Computed values

Compound & Symmetry & Case & Theory & Remark & Result & observed \\
\hline
ilmenite-type CuVO3 & R-3 & - & WC & doubtful: it includes the strain energy of another functional's geometry & enthalpy of formation -1.71 eV per atom & - \\
Cd5 Pt1 & Cmmm & - & HSE06 & without LO-TO splitting & top zone-centre optical mode 144 cm-1 & - \\
Ga2 Sb1 & P63/mmc & ε = +2.4% along [0001], all other strain components zero & LDA & - & electronic DOS in a window of about ±0.2 eV centered on the Fermi energy 0.418 states/eV per atom & - \\
Li6YLuP4 & C2/m & - & PBEsol & - & bulk modulus B0 66 GPa & - \\
Cu1 Ga1 Hg2 S1 Te3 & Cm & - & r2SCAN & - & average volume per atom 28.7 Å^3/atom & - \\
BiSI & C2/m & - & r2SCAN+D3(BJ) & - & lowest zone-center optical phonon frequency (negative if imaginary) 41.72 cm-1 & - \\
skippenite (Bi2Se2Te) & - & - & r2SCAN+D3(BJ) & without LO-TO splitting & top zone-centre optical mode 172 cm-1 & highest zone-centre phonon 159 cm⁻¹ (rhombohedral tetradymite-type, 300 K, polarised micro-Raman) \\
F6 In1 Ni1 & R-3 & uniaxial strain ∥ [0001]: +1.5% & r2SCAN & doubtful: two programs disagree under PBEsol & cell length a 5.036 Å & - \\